Computed values

[DFT-PBE] NaLaZr2O6 (P4/mmm): G_VRH = 75.01 GPa, Hill Young's modulus E_H = 194.1 GPa, elastic tensor component C11 = 290.4 GPa, elastic tensor component C12 = 63.13 GPa, elastic tensor component C13 = 99.10 GPa
[GW (G₀W₀@PBE)] HfO2 (P42/nmc, no. 137): calculated direct gap E_g,dir = 6.518 eV [experiment: HfO2 (monoclinic, P21/c): smallest direct gap = 5.61 eV (powder, 300 K, diffuse reflectance)]